First-principles data

Re4P (P63/mmc); PBE; bulk modulus 327 GPa
Zr3InB (Pm-3m); r2SCAN; density 6.56 g/cc; ΔE vs. competing phases 35 meV atom⁻¹; cohesive energy 5.64 eV atom⁻¹; N(E<sub>F</sub>) 0.55 per eV per atom
F<sub>6</sub>NaPbRb<sub>2</sub> (Fm-3m); r2SCAN; net magnetization 0.00 μB per atom
BaMg<sub>5</sub>Pb<sub>3</sub> (Cmcm); r2SCAN; density 5.69 g/cc; ΔE vs. competing phases 17 meV atom⁻¹; cohesive energy 2.44 eV atom⁻¹; N(E<sub>F</sub>) 0.10 per eV per atom
Ca<sub>3</sub>S<sub>4</sub>Sr (Pm-3m); HSEsol; heat of formation -2.35 eV atom⁻¹
Cl<sub>7</sub>KOsPd (P4<sub>2</sub>/mmc); r2SCAN; highest magnetic moment on any atom 1.11 μB; volume magnetization μ<sub>0M</sub> 0.00 T; ferromagnetic stabilization energy relative to the lowest competing magnetic order -54.4 meV per magnetic atom
Ni2BeSi2 (P3m1); r2SCAN; computed band gap 0.00 eV
ZrF4 (I4/mmm); r2SCAN; density 4.10 g/cc; cohesive energy 5.76 eV atom⁻¹ [experimental value: ZrF4 (C2/c): density = 4.5 g/cm³, cohesive energy = 5.85 eV per atom (heats of formation)]
Eu<sub>3</sub>Ga<sub>2</sub> (C2/c); r2SCAN; atomic volume 28.5 A^3/atom [experimental value: volume = 30.24 Å³/atom (diffraction)]
Gd3Co11B4 (P6/mmm); r2SCAN; density 9.01 g/cc; ΔE vs. competing phases 34 meV atom⁻¹; cohesive energy 5.20 eV atom⁻¹; N(E<sub>F</sub>) 0.60 per eV per atom
PbLuAuSe3 (C2/m); rev-vdW-DF2; net magnetization 0.00 μB per atom
B<sub>3</sub>PrSi (I-4m2), spin polarisation off; PBE; density 5.04 g/cc; N(E<sub>F</sub>) 0.22 per eV per atom
MnO<sub>2</sub> (P-3m1); r2SCAN+U; highest magnetic moment on any atom 2.56 μB; volume magnetization μ<sub>0M</sub> 0.63 T; ferromagnetic stabilization energy relative to the lowest competing magnetic order -1 meV per magnetic atom [experimental value: MnO2 (P42/mnm): ordered moment = 2.34 μB (for Mn)]
As<sub>2</sub>Cd<sub>2</sub>Mg (P-3m1); HSE06; atomic volume 22.4 A^3/atom
CsNaO<sub>6</sub>V<sub>2</sub> (C2/c); r2SCAN; net magnetization 0.00 μB per atom
As<sub>4</sub>GeTe<sub>7</sub> (P3m1); optB86b-vdW; density 6.30 g/cc; ΔE vs. competing phases 1 meV atom⁻¹; N(E<sub>F</sub>) 0.03 per eV per atom
B<sub>2</sub>Mg<sub>3</sub>Rh<sub>5</sub> (P4/mbm); PBE; computed band gap 0.00 eV
K<sub>4</sub>O<sub>12</sub>Sb<sub>3</sub>V (R-3m); r2SCAN; net magnetization 0.00 μB per atom
CrO<sub>3</sub>Sr (P3<sub>1</sub>21); r2SCAN+U; highest magnetic moment on any atom 1.63 μB; volume magnetization μ<sub>0M</sub> 0.00 T; ferromagnetic stabilization energy relative to the lowest competing magnetic order -34 meV per magnetic atom [experimental value: CrO3Sr (tetragonal perovskite, P4/mmm): ordered moment = 0.8 μB (for Cr, minority tetragonal phase)]
Ag<sub>3</sub>O<sub>4</sub>S (Fm-3m); r2SCAN+D4; α<sub>V</sub> K<sub>T</sub> (r2SCAN, 300 K) 4.16 MPa/K
Mn<sub>3</sub>O<sub>5</sub> (C2/c); r2SCAN+U+rVV10; net magnetization 1.38 μB per atom
Ni<sub>4</sub>P<sub>2</sub>Ti (P4<sub>2</sub>/mnm); r2SCAN; density 7.09 g/cc; ΔE vs. competing phases 15 meV atom⁻¹; cohesive energy 5.02 eV atom⁻¹; N(E<sub>F</sub>) 0.73 per eV per atom
Ca<sub>2</sub>CoOsSi<sub>2</sub> (P-4m2); r2SCAN; heat of formation -0.52 eV atom⁻¹
B<sub>4</sub>HfRh<sub>4</sub>Ta (P1); r2SCAN; shear elastic modulus 124.9 GPa; modulus of elasticity 324 GPa
BLuO<sub>3</sub> (P2<sub>1</sub>/m); r2SCANh; computed band gap 5.87 eV
KB4F13 (P1); r2SCAN; density 2.29 g/cc; cohesive energy 5.14 eV atom⁻¹
F<sub>6</sub>Hg<sub>2</sub>Sr (P-62m); r2SCAN+rVV10; computed band gap 2.28 eV
Hf<sub>2</sub>NiO<sub>5</sub> (I4/m); PBE; heat of formation -2.64 eV atom⁻¹
BeMn<sub>3</sub>O<sub>4</sub> (P-43m); r2SCAN+U; highest magnetic moment on any atom 3.98 μB; volume magnetization μ<sub>0M</sub> 0.00 T; ferromagnetic stabilization energy relative to the lowest competing magnetic order -199 meV per magnetic atom
TaW4Ge2Si (I4/mcm); r2SCAN; net magnetization 0.00 μB per atom
BrF<sub>4</sub>Rb (I4/mcm); r2SCAN; density 3.41 g/cc; ΔE vs. competing phases -65 meV atom⁻¹; cohesive energy 2.67 eV atom⁻¹
As<sub>2</sub>Hf<sub>4</sub>SbTi<sub>2</sub> (I-4m2); r2SCAN; heat of formation -0.78 eV atom⁻¹